NbAs (niobium arsenide) (R3m, No. 160) / OFR2 / V/N: 17.6 Å3/atom [measured: NbAs (I41md): volume = 17.39 Å³/atom (diffraction)]
KAgCu₂Br₄ (potassium silver copper bromide) (I222, No. 23) / optB88-vdW / V/N: 28.1 Å3/atom
CsCl-type InPd / HSE06 / V/N: 17.5 Å3/atom
Ti₆TaMoGe₄ (titanium tantalum molybdenum germanide) (C2/m, No. 12) / HSE12s / V/N: 15.6 Å3/atom
NiAu₃ intermetallic (P6₃/mmc, No. 194) / revTPSS / V/N: 15.4 Å3/atom
IrAsO₄ (I4₁md, No. 109) / r²SCAN / V/N: 10.3 Å3/atom
Ga2Al2BP5 (R3m), +1% biaxial strain in the (10-10) plane / GFN1-xTB (tight binding) / V/N: 20.2 Å3/atom
BaCa3Se4 (P4/mmm), at 4 GPa / SG4 / V/N: 26.2 Å3/atom
Ta₄CuNi₂ intermetallic (Cmmm, No. 65) / HSE06 / V/N: 14.8 Å3/atom
ZrNi₄Cu intermetallic (F-43m, No. 216) / LDA / V/N: 11.8 Å3/atom
CdHgZn2S4 (R3m), -4.5% uniaxial strain along [11-20] / Stillinger-Weber (force field) / V/N: 21.9 Å3/atom
RuSn₂ intermetallic (I4/mcm, No. 140), (110) in-plane biaxial strain of -1% / HISS / V/N: 18.7 Å3/atom [measured: unstrained RuSn2 (I4/mcm): volume = 19.37 Å³/atom (diffraction)]
Na2Pd3 (Immm) / BEEF-vdW / V/N: 21.5 Å3/atom
LuInF₄ (lutetium indium fluoride) (C2/c, No. 15) / PET-MAD-S 1.6 (machine-learned potential) / V/N: 17.9 Å3/atom
Nb₅Mn intermetallic (Cmmm, No. 65) / MACE-MPA-0 (machine-learned potential) / V/N: 17.1 Å3/atom
Ru₂Ir₃Ag intermetallic (P4/mmm, No. 123) / r2SCAN-L / V/N: 14.8 Å3/atom
Ti₂TaGe₃ (titanium tantalum germanide) (Pmmm, No. 47) / HSE06 / V/N: 15.9 Å3/atom
Mg₆LaTi intermetallic (P4/mmm, No. 123) / BLYP (remark: not the ground state) / V/N: 24.2 Å3/atom
In₂AlGaSe₆ (indium aluminum gallium selenide) (P1, No. 1), pressure: 8 GPa / PBEsol / V/N: 22.4 Å3/atom
RuFeP₄ (ruthenium iron phosphide) (P2/m, No. 10) / SevenNet-0 (machine-learned potential) / V/N: 13.8 Å3/atom
Hf₂Nb₂Al₃ intermetallic (P6/mmm, No. 191) / HSE06 / V/N: 17.9 Å3/atom
MgAlIn2 (I-4m2), -3% biaxial strain in the (001) plane / TM / V/N: 21.0 Å3/atom
ZnHg₃Te₄ (zinc mercury telluride) (P-43m, No. 215) / PET-MAD-S 1.6+D3(BJ) (machine-learned potential) / V/N: 33.0 Å3/atom
ZrNi₂Si₂ (zirconium nickel silicide) (I4/mmm, No. 139) / HSE12s / V/N: 13.4 Å3/atom [measured: volume = 13.61 Å³/atom (diffraction)]